Compound	Symmetry	System	measured	Functional	Remark	Result
BaRhSbO6	P312, no. 149	Pd replacing Rh (Pd_Rh), 1 out of 6	-	PBEsol	-	substitution energy 0.99 eV
CoPdGe2Si2	R3m	Sn substituting for Si (4-fold site), 1 in 8	-	HSE06	-	substitution energy 0.43 eV
Zr4RuRh	P4/mmm, no. 123	-	-	r²SCAN	-	volume 19.1 Å³/atom
FeB2	-	(10-10) film, about 10 Å thick, with Co for the outermost Fe	-	PBEsol	-	mean distance to the nearest neighbour 1.834 Å; height between the outermost atoms 7.766 Å; distance from a replaced site to the nearest atom of the rest of the film 1.990 Å
MnPtCu2	P4/mmm, no. 123	neutral Mn-on-Pt antisite (Mn_Pt), 32-atom supercell, referenced to the pure elements	-	PBEsol	-	formation energy 1.78 eV
(100)-oriented HfSe surface	I41md, no. 109	film thickness 10.6 Å	-	r²SCAN	doubtful: the gap is so narrow that the bands may be crossed or inverted	calculated smallest direct gap 0.191 eV
demicheleite-(Cl) (BiSCl)	-	-	formation enthalpy = -208 kJ/mol (give or take 0.023, at 298 K, from decomposition pressures)	r2SCAN+D4	-	formation energy -0.84 eV/atom
CsLiHgF6	P312, no. 149	neutral Li self-interstitial (Li_i), 27 atoms per supercell	-	PBEsol	doubtful: the cells may differ in a second way, such as a distortion that only some of them made, so their differences needn't come from the stated change	density of states within about 0.4 eV of the Fermi level 0.489 states/eV per atom
NaLiCO3	P-62m	-	-	r2SCAN+D4	-	calculated widest gap near the Fermi level 5.070 eV; calculated gap between filled and empty levels 5.070 eV
Ta2W2Mo3P7	P3m1	-	-	AM05	-	density of states within about 0.4 eV of the Fermi level 0.356 states/eV per atom
TaSnSSe3	-	Bi replacing Se (Bi_Se) (next to 1 Sn and 2 Ta) in a sheet, 4.17% Bi doping	-	HSE06	-	density of states within about 0.4 eV of the Fermi level 0.186 states/eV per atom
Au2Ga2Sb	P63/mmc, no. 194	neutral Au-on-Sb antisite (Au_Sb), 30-atom supercell, referenced to the pure elements	-	PBEsol	-	formation energy 0.22 eV
(10-10)-oriented HfAu2Al surface	P63/mmc, no. 194	film thickness 7.6 Å	-	HISS	-	calculated band gap 0.00 eV
MgAg2GeS4	I-4	P substituting for S, 1 in 16	-	HSE06	-	lattice constant a 5.772 Å; lattice constant c 10.86 Å; mean distance from the doped site to its 4 nearest neighbours 2.429 Å; change in volume per atom 0.092 %
Ba3PbV2O8	Amm2, no. 38	-	-	r²SCAN	-	net magnetic moment 0.14 μB/atom
La2ScAlO6	R3	neutral Al interstitial, 30-atom cell	-	vdW-DF-C09	doubtful	net spin moment of the cell 0.151 μB; largest spin moment on one atom 0.053 μB